DFT results

DFT (r2SCAN) predicts that TiNbN2 [P-6m2, #187] (remark: without LO-TO splitting) has a highest zone-center phonon frequency of 627 cm-1. DFT (PBEsol) predicts that rocksalt CsCl [Fm-3m, #225] has a lattice constant a of 6.899 Å, a density of 3.405 g/cm³, a mean distance to the nearest neighbour of 3.450 Å and a mean distance from Cs to its 6 nearest neighbours of 3.450 Å. Experimentally, CsCl (Fm-3m) has a = 7.034 Å (rock-salt) and a density of 3.23 g/cm³ (halite type, high-temperature phase). DFT (PBEsol) gives ZrSiC2 [P3m1] (+1.2% uniaxial strain along [11-20]) a longitudinal speed of sound in a polycrystal of 7.191 km/s, a transverse speed of sound in a polycrystal of 3.440 km/s and an elastic Debye temperature of 487.1 K. HSE06@PBE predicts that LiNO3 [R-3c] has a calculated smallest direct gap of 5.587 eV. PET-OMAD-S (machine-learned potential) gives Li2MgZnAs2 [P-4m2, #115] a transverse speed of sound in a polycrystal of 3.105 km/s and an elastic Debye temperature of 388.8 K. PET-OMat-S (machine-learned potential) predicts that ZnGeN2 [R-3m, #166] (biaxial ε∥ = -2.4%, (0001) plane) has an energy relative to the unstrained cell of 18.75 meV/atom and a mean in-plane stress, positive in tension of -13.34 GPa. DFT (PBEsol) gives In3GaP4 [P-43m, #215] a longitudinal speed of sound in a polycrystal of 5.054 km/s, a transverse speed of sound in a polycrystal of 2.790 km/s and an elastic Debye temperature of 321.0 K. PET-MAD-S 1.6 (machine-learned potential) predicts that zincblende ZnO (uniaxially strained by -2.4% along [110]) has an energy relative to the unstrained cell of 2.529 meV/atom and a uniaxial stress, positive in tension of -2.813 GPa. DFT (PBE) predicts that Ti4Al2CN [P-3m1, #164] has a density of states within about 0.2 eV of the Fermi level of 0.465 states/eV per atom. DFT (PBEsol) gives TiSi [Fm-3m, #225] a volume of 16.0 Å³/atom. DFT (PBEsol) predicts that CdCN2 [R-3m, #166] (at 10 GPa) has a lattice constant a of 3.381 Å, a lattice constant c of 14.52 Å, a density of 5.285 g/cm³, a mean distance to the nearest neighbour of 1.492 Å, a shortest distance from N to its first shell of neighbours of 1.227 Å and a longest distance from N to its first shell of neighbours of 1.227 Å. Experimentally, CdCN2 (R-3m) at ambient pressure has a = 3.532, c = 14.555 Å (diffraction). DFT-LDA gives rocksalt ScAs [Fm-3m, #225] a bulk modulus of 100 GPa.